Calculated properties

Task: estimate the PBEsol result for the (101) Ba₃In₂O₆ surface (space group I4/mmm) (8.2 Å thin film).
Answer: ⟨dNN⟩ 2.237 Å, slab thickness between the outermost nuclei 7.644 Å and smallest interatomic separation 2.038 Å

Task: estimate the rev-vdW-DF2 result for an atomically thin sheet of graphite (carbon) (space group P6₃/mmc) (2L).
Answer: electron work function 4.45 eV
In the lab, C (graphene monolayer, P63/mmc) shows a work function of 4.4 eV (monolayer, UPS).

Task: estimate the PBEsol result for Al₂Ga₄NP₅ (space group C2).
Answer: E_form -0.46 eV/atom

Q: What does PBE give for a sheet of AlSe?
A: The mean 2D Young's modulus is 67.99 N/m.

Q: What does PBE give for the (112̄0) BiIn₂ surface (space group P6₃/mmc) (11.0 Å thin film) (remark: doubtful)?
A: The D(E) averaged from about 0.2 eV below to about 0.2 eV above EF is 0.487 states/eV per atom.

Task: estimate the MEAM (force field) result for the (100) CoCu surface (space group C2/m) (16.2 Å thin film).
Answer: surface energy σ 1.38 J/m^2

Task: estimate the SevenNet-0 (machine-learned potential) result for GeSiV (space group F222).
Answer: volume 13.9 Å^3/atom

Task: estimate the PBEsol result for Ag₃Br₂I (space group I4/mmm).
Answer: E_form -0.35 eV/atom

Task: estimate the PBE+D3 result for As substituting for Te in Li5GaN2Te (space group P4/mmm) (1 in 4) (remark: doubtful: it includes the strain energy of another functional's geometry).
Answer: substitution energy 1.02 eV

Task: estimate the PBEsol result for Ga at the Zn position (site 3 of 4) in MgO₂Zn (space group P2) (12.5% Ga doping).
Answer: a-axis length 5.230 Å, b-axis lattice constant 6.021 Å, c 5.242 Å, mean dopant-site bond length (CN = 6) 2.058 Å and ΔV/V (per-atom volumes) 1.658 %

Task: estimate the WC result for the (0001) surface of low quartz (silicon dioxide) (5.5 Å thin film).
Answer: CBM depth below vacuum 4.78 eV
Measurements on SiO2 (phase not stated) find an electron affinity of 0.9 eV.

Q: What does PET-OMat-S (machine-learned potential) give for the (112̄0) CGeSn₂ surface (space group R3m) (7.7 Å thin film)?
A: The surface energy σ is 0.48 J/m^2.